First-principles data

Q: What does DFT (PBEsol) give for Zn₂HgCdS₄ [P3m1] (under biaxial strain of +2.4% in the (0001) plane)?
A: The E(ε) − E(0) is 8.121 meV per atom and the average of the two in-plane principal stresses (tension taken as positive) is 2.535 GPa.

Task: estimate the PBE+D3(BJ) result for bismuth sulfide [R3̄m] (remark: without LO-TO splitting).
Answer: highest optical phonon frequency at Γ 264 cm⁻¹

Task: estimate the DFT (PBE) result for TiWCN [Pmm2].
Answer: density 10.34 g/cm^3, average nearest-neighbor distance 2.161 Å, a 2.796 Å, length of lattice vector b 2.914 Å, c-axis lattice parameter 5.080 Å and average distance from the Ti site to its 6 nearest neighbors 2.208 Å

Task: estimate the MACE-MPA-0 (machine-learned potential) result for Ta2WAl9 [Fmmm] (remark: without LO-TO splitting).
Answer: highest optical phonon frequency at Γ 384 cm⁻¹

Task: estimate the LAK result for AlB₃N₂P₂ [R3m].
Answer: calculated Eg (direct) 1.398 eV

Task: estimate the DFT (PBE) result for Na₂KPS₄ [I4̄2m].
Answer: density 1.966 g/cm^3, average nearest-neighbor distance 2.411 Å, a 7.081 Å, c-axis lattice parameter 8.232 Å and average distance from the Na site to its 4 nearest neighbors 2.776 Å

Q: What does DFT (LDA) give for Sn3C2Ge [I-4m2]?
A: The E_f is 0.8 eV per atom.

Q: What does DFT (PBEsol) give for ordered Ga₀.₅Al₀.₅N [Pmc2₁] (-3% axial strain in the [010] direction)?
A: The lowest zone-center optical phonon frequency (negative if imaginary) is 143.8 cm⁻¹, the average high-frequency dielectric constant is 5.146 and the directionally averaged long-wavelength refractive index is 2.268.
As measured, Ga0.5Al0.5N (alloy, P63mc) has an electronic permittivity of 4.4 (film, in the basal plane, infrared ellipsometry).

Q: What does SevenNet-0 (machine-learned potential) give for CoPtGeSi [Pmn21]?
A: The lowest zone-center optical phonon frequency (negative if imaginary) is 55.78 cm⁻¹.

Task: estimate the MACE-MPA-0 (machine-learned potential) result for Zn₄LaCe [Imm2].
Answer: modulus of rigidity (Hill average) 19.82 GPa and VRH-averaged elastic modulus E 52.26 GPa

Q: What does PBE+D3 give for ordered Cs₀.₅Rb₀.₅Br [R3̄m]?
A: The E_f is -2.0 eV per atom.

Q: What does PET-MAD-S 1.6 (machine-learned potential) give for SnCdGe2N4 [Cm] (remark: without LO-TO splitting)?
A: The highest optical phonon frequency at Γ is 842 cm⁻¹.